UMoC2 (Pnma): calculated and measured properties

Thermal expansion at 300 K. Calculations give 4.9 10⁻⁶/K with PBEsol, quasi-harmonic to first order, 4.9 10⁻⁶/K with PBEsol, 5.7 10⁻⁶/K with r2SCAN and 5.5 10⁻⁶/K with r2SCAN, quasi-harmonic to first order. In the lab it is 8.6 10⁻⁶/K (neutron diffraction).

Volume. Calculations give 12.68 Å³/atom with r2SCAN, 12.5 Å³/atom with PET-OMat-S (machine-learned potential), 12.63 Å³/atom with MACE-MPA-0 (machine-learned potential), 12.53 Å³/atom with PBE, 12.41 Å³/atom with r2SCAN+D3(BJ)-ATM and 12.18 Å³/atom with PBEsol. In the lab it is 12.54 Å³/atom (diffraction).